{"compound": "Sc2Ni6Si", "space_group": "P-3m1", "system": "(0001) surface, 5.3 Å film", "method": "SG4", "calculated band gap [eV]": 0.00}
{"compound": "LaIrRhAs2", "space_group": "P4/nmm", "method": "DFT-PBEsol", "formation energy [eV per atom]": -0.92}
{"compound": "MnRuCoSn", "space_group": "F-43m", "system": "neutral cobalt antisite on the ruthenium site, 32-atom cell", "method": "DFT-PBEsol", "mean outward shift of the defect site's first shell of neighbours [Å]": -0.048, "largest shift of a host atom [Å]": 0.066}
{"compound": "VP2O7", "space_group": "P21", "system": "niobium substitutional on vanadium, 1 in 4", "method": "DFT-HSE06", "remark": "doubtful", "calculated widest gap near the Fermi level [eV]": 1.682}
{"compound": "Hf2TaS4Se2", "space_group": "P3m1", "system": "Y substituting for Ta, 1 in 4", "method": "PET-OMat-S (machine-learned potential)", "remark": "doubtful: it includes the strain energy of another functional's geometry", "substitution energy [eV]": -2.37}
{"compound": "RhBiS2", "space_group": "R-3m", "system": "neutral Rh-on-Bi antisite, 28-atom cell, from the pure elements", "method": "N12", "remark": "doubtful: it includes the strain energy of another functional's geometry", "formation energy [eV]": 0.45}
{"compound": "SrCuGa6", "space_group": "P4/mmm", "method": "DFT-r2SCAN", "volume [Å³ per atom]": 18.9}
{"compound": "Sr2ZnNBi", "space_group": "P21/m", "system": "(010) surface, 8.4 Å film", "method": "r2SCAN+D3(BJ)-ATM", "calculated band gap [eV]": 0.87}
{"compound": "Al2InGaTe2Se2", "space_group": "Pm", "method": "HSE06+D3", "calculated band gap [eV]": 1.45}
{"compound": "MgCdSn4O6", "space_group": "Cm", "system": "neutral O vacancy (next to 1 Mg and 3 Sn), 36-atom cell", "method": "HSE06+D3(BJ)", "calculated widest gap near the Fermi level [eV]": 1.226, "calculated gap between filled and empty levels [eV]": 1.226}
{"compound": "GaAlBP3", "space_group": "P3m1", "system": "neutral P vacancy (site 1 of 6), 48-atom cell, from the pure elements", "method": "DFT-PBEsol", "formation energy [eV]": 3.07}
{"compound": "Cd3Zn2S5", "space_group": "C2", "system": "(100) surface, 13.4 Å film", "method": "DFT-HSE06", "ionization potential [eV]": 6.68}
{"compound": "PdAgF4", "space_group": "C2/c", "system": "sulfur substitutional on fluorine (2-fold site), 1 in 16", "method": "DFT (LDA)", "density of states within about 0.4 eV of the Fermi level [states/eV per atom]": 0.416}
{"compound": "La2W2O9", "space_group": "P-1", "system": "Se substituting for W (5-fold site), 1 in 4", "method": "r2SCAN+rVV10", "remark": "doubtful: it includes the strain energy of another functional's geometry", "substitution energy [eV]": 6.61}
{"compound": "MgLaSn6", "space_group": "P4/mmm", "system": "neutral Mg-on-La antisite, 32-atom cell, from the pure elements", "method": "DFT-PBEsol", "formation energy [eV]": 2.63}
{"compound": "gadolinium aluminate perovskite", "method": "rigid-ion Morse (force field)", "volume [Å³ per atom]": 10.7, "lab value": "volume = 10.38 Å³/atom (295 K, diffraction)"}